Q: What does DFT-PBEsol give for V2Al3 (C2/m) (+1% uniaxial strain along [001])?
A: The density of electronic states g(E) within roughly 0.2 eV on either side of the Fermi level is 0.413 states/eV per atom, the strain energy E_s is 0.730 meV per atom and the tension-positive uniaxial stress is 1.671 GPa.

Task: estimate the DFT-PBEsol result for BaGa3Sn (I4mm) (remark: without LO-TO splitting).
Answer: ω_max(Γ) 181 cm⁻¹

Q: What does DFT-r2SCAN give for TaIr3 (P6_3/mmc) (using the TaNi3 cell parameters)?
A: The bulk resistivity at room temperature is 4.0 μΩ cm.

Task: estimate the r2SCAN+D3(BJ) result for TaPt2SSe5 (P3m1) ((0001)-plane biaxial strain: -1.6%).
Answer: cell volume per atom 21.2 Å³ per atom

Q: What does DFT-HSE06 give for Li2YScSeS3 (Pm) (remark: doubtful: it includes the strain energy of another functional's geometry)?
A: The E_mix (ref. Li2YScSe4 and Li2YScS4, both P2/m) is 1.863 meV per atom.

Q: What does MACE-MPA-0 (machine-learned potential) give for VSe (P63/mmc) (remark: not the ground state; without LO-TO splitting)?
A: The ω_max(Γ) is 205 cm⁻¹.

Q: What does HSE06+D3(BJ) give for Sn3S2Se4 (P-3m1) (remark: doubtful: it includes the strain energy of another functional's geometry)?
A: The ΔE_f is -0.48 eV/atom.

Task: estimate the r2SCAN+D3(BJ) result for ScZn3GaS6 (R3m).
Answer: ΔE_f -1.22 eV/atom

Q: What does PET-OMat-S (machine-learned potential) give for NbTa3Si2 (Fmm2)?
A: The ΔE_f is -0.57 eV/atom.

Task: estimate the LAK result for Fr2MoOI5 (I4mm) (-4.5% strain applied along the [110] axis) (remark: not the ground state).
Answer: net magnetization 0.11 μB/atom

Task: estimate the DFT-r2SCAN result for Hg5Se3Te2 (R3m).
Answer: lowest zone-centre optic mode frequency (negative when imaginary) 14.47 cm⁻¹

Q: What does r2SCAN-L give for Ta3Pd2 (I4/mmm) ((001)-plane biaxial strain: -2%)?
A: The density of electronic states g(E) within roughly 0.2 eV on either side of the Fermi level is 0.681 states/eV per atom and the half-trace of the in-plane stress tensor (compression negative) is -4.583 GPa.

Task: estimate the r2SCAN+rVV10 result for CaZrHf2O7 (C2) ((001)-plane biaxial strain: +1%).
Answer: calculated lowest direct bandgap 5.038 eV

Q: What does DFT-r2SCAN give for Sr2AuZn (Amm2)?
A: The ΔE_f is -0.52 eV/atom.

Task: estimate the DFT-PBEsol result for CaAgRhH6 (F-43m) (+1.5% strain applied along the [001] axis).
Answer: cell volume per atom 9.2 Å³ per atom

Q: What does DFT-PBEsol give for FrPtCl5F (Cm)?
A: The ΔE_f is -0.99 eV/atom.

Task: estimate the sX-LDA result for PbCdSn2Se4 (Pmmm) (+1.12% [100]/[010] shear strain).
Answer: strain energy E_s 0.135 meV per atom and σ_shear 0.207 GPa

Task: estimate the DFT-PBEsol result for GaRh3 (I4/mmm).
Answer: cell volume per atom 13.6 Å³ per atom

Task: estimate the DFT-PBEsol result for Pb2SiGe3 (Cm) (external pressure of 4 GPa).
Answer: density of electronic states g(E) within roughly 0.2 eV on either side of the Fermi level 0.091 states/eV per atom

In experiments on SnBr2 (Pnma) at ambient pressure, the band gap is 3.4 eV (powder, 300 K, diffuse reflectance).
Task: estimate the DFT-HSE06 result for SnBr2 (C2/m) (at 8 GPa).
Answer: calculated E_gap 1.47 eV

Q: What does OFR2 give for Ba2InPO6 (Fm-3m) (remark: doubtful)?
A: The hole effective mass (harmonic mean over directions) is 1.248 m_e.

In the lab, unstrained SrTiO3 (perovskite, Pm-3m) shows a band gap of 3.25 eV (ellipsometry).
Task: estimate the HISS result for strontium titanium trioxide (P2_1/m) (uniaxial strain ∥ [001]: +3%, transverse dimensions constant).
Answer: calculated E_gap 6.53 eV

Task: estimate the DFT-HSE06 result for Mn2RuAl3 (P4/mmm) (remark: doubtful; without LO-TO splitting).
Answer: ω_max(Γ) 400 cm⁻¹

Q: What does DFT-r2SCAN give for ZrAgAl (I4mm)?
A: The density of electronic states g(E) within roughly 0.2 eV on either side of the Fermi level is 0.432 states/eV per atom, the mean Fermi velocity ⟨v_F⟩ is 4.903 10⁵ m/s, the intraband plasma frequency ω_p (isotropic average) is 4.201 eV, the bare in-plane plasma frequency ω_p,ab is 4.395 eV, the c-axis unscreened plasma energy is 3.784 eV and the ρ × λ (directional average) is 16.05 10⁻¹⁶ Ω m².